SrSnN2O8 (space group C2/m); r²SCAN-L (remark: doubtful); direction-averaged hole mass mh (harmonic mean): 2.238 m₀
chromium mononitride (space group I4/mmm); PBEsol+DMFT; maximum PM-phase persistent d-shell moment: 2.678 μ_B; largest instantaneous d-shell moment m_inst: 2.923 μ_B
Hg2Cd3S4Se (space group I-4m2), on the lattice of Hg2Mg3S4Se; DFT (LDA); computed energy gap: 0.41 eV
Pd4Cu3Sn2 (space group C2/m), -2% biaxial strain in the (100) plane; SevenNet-l3i5 (machine-learned potential); volume: 15.2 Å3/atom
ErPS4 (space group I41/amd); MACE-MPA-0 (machine-learned potential); volume: 23.6 Å3/atom; vs experimental value: ErPS4 (I41/acd): volume 22.22 Å³/atom (diffraction)
RuCoCuAl (space group P4mm), +6.75% shear strain between [001] and [110]; PBEsol+SOC; electronic DOS in a window of about ±0.2 eV centered on the Fermi energy: 1.187 states/eV per atom; maximum spin magnetic moment on a single atom: 1.015 μ_B; maximum absolute site-resolved orbital moment m_orb: 0.066 μ_B
CSi5 (space group R32), -1% biaxial strain in the (0001) plane; SevenNet-0 (machine-learned potential); energy difference ΔE with respect to the unstrained lattice: 1.802 meV atom⁻¹; mean in-plane normal stress in the tension-positive convention: -1.762 GPa
TiPtTe4 (space group P2/m), at 4 GPa; DFT (LDA); electronic DOS in a window of about ±0.2 eV centered on the Fermi energy: 0.640 states/eV per atom
TiAl2 (space group Pmmn), -0.75% biaxial strain in the (001) plane; DFT (r2SCAN); volume: 16.2 Å3/atom; vs experimental value: unstrained TiAl2 (Cmmm): volume 16.09 Å³/atom (diffraction)
Nb6C5P (space group P-31m); DFT (r2SCAN); formation energy per atom: -0.52 eV per atom
Ag2GaAsSe4 (space group I-4); DFT (PBEsol); volume: 25.8 Å3/atom
FeNb2Ga2 (space group P4/mbm); DFT (r2SCAN); formation energy per atom: -0.23 eV per atom